DFT results

Calculations on Rb<sub>2</sub>Zn(SeO<sub>4</sub>)<sub>2</sub>·6H<sub>2</sub>O (P2<sub>1</sub>/c) with r2SCAN shifted to the HSE06 gap yield a long-wavelength refractive index of 1.55, an optical dielectric constant of 2.39, a real refractive index (589 nm) of 1.56, a long-wavelength birefringence of 0.010, a birefringence (λ = 589 nm) of 0.010 and an Abbe no. of 65. When it is measured, the size of the birefringence is 0.0169 (monoclinic Tutton's salt, single crystal, at 589 nm).

Calculations on C<sub>14</sub>H<sub>6</sub>Ag<sub>2</sub>N<sub>2</sub>O<sub>10</sub>U (P-1) with r2SCAN+rVV10 shifted to the HSE06 gap yield a long-wavelength refractive index of 1.85, an optical dielectric constant of 3.41, a real refractive index (589 nm) of 1.89, a long-wavelength birefringence of 0.294, a birefringence (λ = 589 nm) of 0.333 and an Abbe no. of 26.

With r2SCAN+rVV10 shifted to the HSE06 gap, we obtain for SiSb<sub>2</sub> (Pbam) a long-wavelength refractive index of 4.01, an optical dielectric constant of 16.1, a real refractive index (589 nm) of 5.27, a long-wavelength birefringence of 0.075, a birefringence (λ = 589 nm) of 0.624 and a photon energy at which the direct absorption coefficient reaches 1 μm⁻¹ of 0.95 eV.

With r2SCAN shifted to the HSE06 gap, we obtain for AgAuAl2O4 (P-6m2) a long-wavelength refractive index of 2.47, an optical dielectric constant of 6.08, a real refractive index (589 nm) of 2.71, a long-wavelength birefringence of 0.320, a birefringence (λ = 589 nm) of 0.532 and a photon energy at which the direct absorption coefficient reaches 1 μm⁻¹ of 2.71 eV.

With r2SCAN shifted to the HSE06 gap + spin-orbit coupling, we obtain for AmNa<sub>5</sub>O<sub>6</sub> (C2/m) a long-wavelength refractive index of 1.86, an optical dielectric constant of 3.45, a real refractive index (589 nm) of 1.91, a long-wavelength birefringence of 0.009, a birefringence (λ = 589 nm) of 0.011 and an Abbe no. of 25.

Calculations on bulk Janus 3R-MoSeS with r2SCAN+rVV10 shifted to the HSE06 gap yield a long-wavelength refractive index of 3.55, an optical dielectric constant of 12.6, a real refractive index (589 nm) of 4.44, a long-wavelength birefringence of 0.768, a birefringence (λ = 589 nm) of 1.571 and a photon energy at which the direct absorption coefficient reaches 1 μm⁻¹ of 2.01 eV.

Calculations on ScTm<sub>2</sub>Na<sub>3</sub>O<sub>6</sub> (C2/m) with r2SCAN shifted to the HSE06 gap yield a long-wavelength refractive index of 1.81, an optical dielectric constant of 3.27, a real refractive index (589 nm) of 1.84, a long-wavelength birefringence of 0.091, a birefringence (λ = 589 nm) of 0.098 and an Abbe no. of 43.

With r2SCAN+rVV10 shifted to the HSE06 gap, we obtain for BiHgCaNa (F-43m) a long-wavelength refractive index of 5.33, an optical dielectric constant of 28.4, a real refractive index (589 nm) of 2.61, a photon energy at which the direct absorption coefficient reaches 1 μm⁻¹ of 0.56 eV, a calculated absorption threshold measured from the band-gap energy of 0.25 eV and a photon energy at which the direct absorption coefficient reaches 10 μm⁻¹ of 0.98 eV.

Calculations on Nb<sub>2</sub>CoBa<sub>3</sub>O<sub>9</sub> (P-3m1) with r2SCAN+U shifted to the HSE06 gap yield a long-wavelength refractive index of 2.17, an optical dielectric constant of 4.70, a real refractive index (589 nm) of 2.23, a long-wavelength birefringence of 0.019, a birefringence (λ = 589 nm) of 0.020 and an Abbe no. of 24.

With r2SCAN shifted to the HSE06 gap, we obtain for Cd<sub>2</sub>SrP<sub>2</sub> (P-3m1) a long-wavelength refractive index of 3.07, an optical dielectric constant of 9.43, a real refractive index (589 nm) of 3.59, a long-wavelength birefringence of 0.069, a birefringence (λ = 589 nm) of 0.119 and a photon energy at which the direct absorption coefficient reaches 1 μm⁻¹ of 1.56 eV.

With r2SCAN shifted to the HSE06 gap, we obtain for CsSbF6 (R-3) a long-wavelength refractive index of 1.44, an optical dielectric constant of 2.07, a real refractive index (589 nm) of 1.45, a long-wavelength birefringence of 0.008, a birefringence (λ = 589 nm) of 0.008 and an Abbe no. of 89. When CsSbF6 (R-3) is measured, the refractive index is 1.4 (powder, at 589 nm, in the basal plane, grain immersion in white light).

Calculations on Zn2In2O5 (R3m) with r2SCAN shifted to the HSE06 gap yield a long-wavelength refractive index of 1.98, an optical dielectric constant of 3.93, a real refractive index (589 nm) of 2.08, a long-wavelength birefringence of 0.029, a birefringence (λ = 589 nm) of 0.027 and a photon energy at which the direct absorption coefficient reaches 1 μm⁻¹ of 2.57 eV. Experiment gives Zn2In2O5 (phase not stated) a refractive index of 2.4 (film, approximate value).

Calculations on MgNa<sub>4</sub>H<sub>6</sub> (Cc) with r2SCAN shifted to the HSE06 gap yield a long-wavelength refractive index of 1.65, an optical dielectric constant of 2.71, a real refractive index (589 nm) of 1.70, a long-wavelength birefringence of 0.008, a birefringence (λ = 589 nm) of 0.010 and an Abbe no. of 18.

Calculations on monoclinic U2KRb3Te6 (C2/m) with r2SCAN+rVV10 shifted to the HSE06 gap yield a long-wavelength refractive index of 2.35, an optical dielectric constant of 5.52, a real refractive index (589 nm) of 2.63, a long-wavelength birefringence of 0.231, a birefringence (λ = 589 nm) of 0.398 and a photon energy at which the direct absorption coefficient reaches 1 μm⁻¹ of 2.04 eV.

With r2SCAN+U shifted to the HSE06 gap, we obtain for rhombohedral CoNa6Cl8 (R-3m, no. 166) a long-wavelength refractive index of 1.60, an optical dielectric constant of 2.56, a real refractive index (589 nm) of 1.62, an Abbe no. of 47, a photon energy at which the direct absorption coefficient reaches 1 μm⁻¹ of 5.18 eV and a calculated absorption threshold measured from the band-gap energy of 0.55 eV.

Calculations on PaYNaS<sub>4</sub> (Imma) with r2SCAN+rVV10 shifted to the HSE06 gap yield a long-wavelength refractive index of 2.16, an optical dielectric constant of 4.67, a real refractive index (589 nm) of 2.25, a long-wavelength birefringence of 0.063, a birefringence (λ = 589 nm) of 0.336 and a photon energy at which the direct absorption coefficient reaches 1 μm⁻¹ of 1.79 eV.

Calculations on RhTaO4 (I41md) with r2SCAN shifted to the HSE06 gap yield a long-wavelength refractive index of 2.51, an optical dielectric constant of 6.29, a real refractive index (589 nm) of 2.65, a long-wavelength birefringence of 0.071, a birefringence (λ = 589 nm) of 0.063 and an Abbe no. of 12.

With r2SCAN+U shifted to the HSE06 gap, we obtain for NiCu<sub>2</sub>SiO<sub>5</sub> (C2/m) a long-wavelength refractive index of 1.90, an optical dielectric constant of 3.62, a real refractive index (589 nm) of 1.96, a long-wavelength birefringence of 0.061, a birefringence (λ = 589 nm) of 0.065 and an Abbe no. of 19.

Calculations on Cu2Fe3Sb(PO4)6 (P1) with r2SCAN+U shifted to the HSE06 gap yield a long-wavelength refractive index of 1.75, an optical dielectric constant of 3.08, a real refractive index (589 nm) of 1.80, a long-wavelength birefringence of 0.085, a birefringence (λ = 589 nm) of 0.109 and an Abbe no. of 20.

With r2SCAN shifted to the HSE06 gap, we obtain for VFeTlSe<sub>3</sub> (P2<sub>1</sub>/m) a long-wavelength refractive index of 3.48, an optical dielectric constant of 12.1, a real refractive index (589 nm) of 3.50, a long-wavelength birefringence of 0.427, a birefringence (λ = 589 nm) of 0.238 and a photon energy at which the direct absorption coefficient reaches 1 μm⁻¹ of 0.87 eV.

With r2SCAN+rVV10 shifted to the HSE06 gap, we obtain for Rb2Ag2ZrSe2S2 (C2) a long-wavelength refractive index of 2.25, an optical dielectric constant of 5.06, a real refractive index (589 nm) of 2.39, a long-wavelength birefringence of 0.049, a birefringence (λ = 589 nm) of 0.054 and an Abbe no. of 11.

With r2SCAN shifted to the HSE06 gap, we obtain for ScNaSiO<sub>4</sub> (Pnma) a long-wavelength refractive index of 1.71, an optical dielectric constant of 2.93, a real refractive index (589 nm) of 1.73, a long-wavelength birefringence of 0.039, a birefringence (λ = 589 nm) of 0.042 and an Abbe no. of 52.

Calculations on C20H8F12N2O8Ru2 (P-1) with r2SCAN+rVV10 shifted to the HSE06 gap yield a long-wavelength refractive index of 1.83, an optical dielectric constant of 3.36, a real refractive index (589 nm) of 2.02, a long-wavelength birefringence of 0.462, a birefringence (λ = 589 nm) of 0.806 and a photon energy at which the direct absorption coefficient reaches 1 μm⁻¹ of 2.34 eV.

With r2SCAN+U shifted to the HSE06 gap, we obtain for CaCrP<sub>2</sub>O<sub>8</sub> (C2/m) a long-wavelength refractive index of 2.05, an optical dielectric constant of 4.21, a real refractive index (589 nm) of 2.22, a long-wavelength birefringence of 0.445, a birefringence (λ = 589 nm) of 0.939 and a photon energy at which the direct absorption coefficient reaches 1 μm⁻¹ of 1.79 eV.

Calculations on CoSrF<sub>4</sub> (Ama2) with r2SCAN+U shifted to the HSE06 gap yield a long-wavelength refractive index of 1.50, an optical dielectric constant of 2.25, a real refractive index (589 nm) of 1.51, a long-wavelength birefringence of 0.018, a birefringence (λ = 589 nm) of 0.019 and an Abbe no. of 74. Experimentally, CoSrF4 (phase not stated) has a refractive index of 1.492 (at 589 nm, middle principal value).

Calculations on ScCuS<sub>2</sub> (Pnma) with r2SCAN shifted to the HSE06 gap yield a long-wavelength refractive index of 2.83, an optical dielectric constant of 7.99, a real refractive index (589 nm) of 3.21, a long-wavelength birefringence of 0.162, a birefringence (λ = 589 nm) of 0.269 and a photon energy at which the direct absorption coefficient reaches 1 μm⁻¹ of 2.55 eV.

Calculations on BiOF (Pbcm) with r2SCAN shifted to the HSE06 gap yield a long-wavelength refractive index of 2.11, an optical dielectric constant of 4.46, a real refractive index (589 nm) of 2.17, a long-wavelength birefringence of 0.092, a birefringence (λ = 589 nm) of 0.101 and an Abbe no. of 29. Measurements on BiOF (zavaritskite, P4/nmm) find a refractive index of 2.213 (at 589 nm).

With r2SCAN shifted to the HSE06 gap, we obtain for TaTiBa<sub>2</sub>S<sub>6</sub> (R-3m) a long-wavelength refractive index of 3.44, an optical dielectric constant of 11.9, a real refractive index (589 nm) of 2.88, a long-wavelength birefringence of 0.824, a birefringence (λ = 589 nm) of 1.232 and a photon energy at which the direct absorption coefficient reaches 1 μm⁻¹ of 0.95 eV.

With r2SCAN shifted to the HSE06 gap, we obtain for Mg<sub>2</sub>TeO<sub>5</sub> (C2/c) a long-wavelength refractive index of 1.79, an optical dielectric constant of 3.21, a real refractive index (589 nm) of 1.82, a long-wavelength birefringence of 0.055, a birefringence (λ = 589 nm) of 0.057 and an Abbe no. of 45.

Calculations on triclinic C6H6AgN3O5 (No. 2) with r2SCAN+rVV10 shifted to the HSE06 gap yield a long-wavelength refractive index of 1.83, an optical dielectric constant of 3.35, a real refractive index (589 nm) of 1.88, a long-wavelength birefringence of 0.419, a birefringence (λ = 589 nm) of 0.464 and an Abbe no. of 21.

Calculations on Np<sub>2</sub>HgBr<sub>8</sub> (C2/m) with r2SCAN+rVV10 shifted to the HSE06 gap yield a long-wavelength refractive index of 2.56, an optical dielectric constant of 6.53, a real refractive index (589 nm) of 2.16, a long-wavelength birefringence of 0.541, a birefringence (λ = 589 nm) of 0.425 and a photon energy at which the direct absorption coefficient reaches 1 μm⁻¹ of 0.86 eV.

Calculations on Sr(PF6)F (P-1) with r2SCAN shifted to the HSE06 gap yield a long-wavelength refractive index of 1.41, an optical dielectric constant of 1.98, a real refractive index (589 nm) of 1.41, a long-wavelength birefringence of 0.014, a birefringence (λ = 589 nm) of 0.014 and an Abbe no. of 130.